DFT results

When ZrTaCH (P-3m1) is calculated with GGA-PBE, the volume per atom is 11.9 Å³/atom.

We ran G0W0@r2SCAN (with r2SCAN's spin-orbit coupling added) on cubic ZnF$_2$ (zinc difluoride) (Pa$\bar{3}$) and found that its calculated minimum direct band gap (G0W0+SOC) is 7.79 eV and its calculated difference between the direct and fundamental band gaps (G0W0+SOC) is 0.00 eV.

When orthorhombic Pd$_2$V (Immm) (spin polarisation off) is calculated with r²SCAN, the volume per atom is 14.1 Å³/atom. In experiments on Pd2V (Immm), the volume is 14.18 Å³/atom (diffraction).

When Dy3NiAl3Si2 (P-62m) is calculated with GGA-PBE (remark: 4f moments left out), the net magnetization is 0.00 μB per atom.